DFT results

With LAK, we obtain for CaMnFeBi2 (I-4m2) a near-Fermi-level density of states (DOS, window half-width ≈ 0.2 eV) of 0.691 states/eV per atom, a spin polarization around the Fermi energy of -52.73 % and a largest local magnetic moment (spin contribution) of 3.688 μB.

Calculations on Hf$_{2}$Ge (I4/mcm) ((001) biaxial strain, ε = -1%) with MACE-MPA-0 (machine-learned potential) yield a mean atomic volume of 19.1 Å³/atom.

With DFT (PBEsol), we obtain for cubic Rb3Bi (Fm-3m) (-0.8% uniaxial strain along [110]) a mean atomic volume of 44.1 Å³/atom.

As measured, BAs (zincblende, F-43m) has a band gap of 1.83 eV (single crystal, UV-Vis transmission). With r2SCAN+rVV10, we obtain for boron arsenide (Fmm2) a computed band-gap energy of 0.26 eV.

With DFT (PBE), we obtain for MoTiSi$_{4}$ (Amm2) an a of 3.567 Å, a length of lattice vector b of 3.489 Å, a unit-cell edge length c of 13.79 Å, a volumetric mass density of 4.959 g/cm^3 and a mean nearest-neighbour distance of 2.500 Å.

Calculations on MoWTe$_{4}$ (P-3m1) with rev-vdW-DF2 yield an electron effective mass m* of 0.49 m₀.

Calculations on Ti2CN (P4/mmm) (-1% uniaxial strain along [100]) with PET-OMat-S (machine-learned potential) yield a strain energy of 1.352 meV/atom and a tension-positive uniaxial stress of -4.396 GPa.

With DFT (r2SCAN), we obtain for Ta2Al3C4 (P63/mmc) (at 2.5 GPa) a near-Fermi-level density of states (DOS, window half-width ≈ 0.4 eV) of 0.129 states/eV per atom.

With MACE-MPA-0+D3(BJ) (machine-learned potential), we obtain for Na$_{2}$ClBr (R-3m) ((10-10) biaxial strain, ε = -1%) a strain energy of 0.683 meV/atom and a mean biaxial stress (tension positive) of -0.469 GPa.

With DFT (PBEsol), we obtain for Zn$_{3}$CdS$_{4}$ (P3m1) a directionally averaged hole effective mass (harmonic mean) of 0.542 m₀.

Calculations on ZnHgMg$_{2}$S$_{4}$ (Cm) with DFT (PBE) yield a directionally averaged hole effective mass (harmonic mean) of 0.610 m₀.

With DFT (PBE), we obtain for WMo (Cmmm) (-4.5% biaxial strain in the (001) plane) (remark: without LO-TO splitting) an ω$_{max}$(Γ) of 238 cm-1.

With PET-OMat-S (machine-learned potential), we obtain for Li3LaBi2 (P-3m1) (+2% biaxial strain in the (0001) plane) a strain energy of 4.796 meV/atom and a mean biaxial stress (tension positive) of 1.505 GPa.

Calculations on Ni3Sn2 (Pnma) (-1% biaxial strain in the (001) plane) with PET-MAD-S 1.6 (machine-learned potential) yield a mean atomic volume of 14.7 Å³/atom.

With DFT (PBE), we obtain for SnCu$_{4}$P$_{10}$ (R3m) an enthalpy of formation of -0.15 eV per atom.

With DFT (PBEsol), we obtain for Pb$_{2}$GeSiO$_{8}$ (P-4m2) an enthalpy of formation of -1.24 eV per atom.

Calculations on SnZnCu$_{2}$STe$_{3}$ (P1) with DFT (PBEsol) yield a computed band-gap energy of 0.00 eV.

With SevenNet-l3i5 (machine-learned potential), we obtain for Co$_{3}$IrGeSi$_{3}$ (R3) (4.5 GPa) a lowest zone-centre optic mode frequency (negative when imaginary) of 101.0 cm-1.

Experiment gives LiNbO3 (R-3) a = 5.212, c = 14.356 Å (powder, Powder X-ray Rietveld refinement). Experiment gives LiNbO3 (R3c) a density of 4.7 g/cm³ (single crystal, Li-deficient). With DFT (PBEsol), we obtain for ilmenite-type lithium niobate an a of 5.193 Å, a unit-cell edge length c of 14.16 Å, a volumetric mass density of 4.456 g/cm^3, a mean nearest-neighbour distance of 1.936 Å, a shortest Li–X distance (X in the first shell) of 2.135 Å and a longest Li–X distance (X = first-shell neighbor) of 2.235 Å.

With DFT (r2SCAN), we obtain for Zr$_{2}$CN (P-3m1) a mean atomic volume of 12.6 Å³/atom.

With DFT (LDA), we obtain for BiAgGe$_{2}$P$_{4}$ (I-4) ((001) biaxial strain, ε = -1%) a near-Fermi-level density of states (DOS, window half-width ≈ 0.2 eV) of 0.184 states/eV per atom, a strain energy of 0.854 meV/atom and a mean biaxial stress (tension positive) of -0.625 GPa.

With DFT (PBE), we obtain for AlIn$_{2}$P$_{2}$As (P3m1) ((0001) biaxial strain, ε = +3%) an a of 4.286 Å, a unit-cell edge length c of 10.02 Å, a volumetric mass density of 4.097 g/cm^3, a mean nearest-neighbour distance of 2.516 Å, a shortest P–X distance (X in the first shell) of 2.375 Å and a longest P–X distance (X = first-shell neighbor) of 2.611 Å.

Calculations on V$_{2}$TiSi$_{6}$ (C222) with SCAN yield a near-Fermi-level density of states (DOS, window half-width ≈ 0.2 eV) of 0.312 states/eV per atom.

Calculations on PdCoMn (P3m1) with DFT (PBEsol) yield a near-Fermi-level density of states (DOS, window half-width ≈ 0.2 eV) of 1.475 states/eV per atom, an average Fermi velocity of 2.200 10⁵ m/s, a spin polarization around the Fermi energy of -20.29 % and a largest local magnetic moment (spin contribution) of 3.228 μB.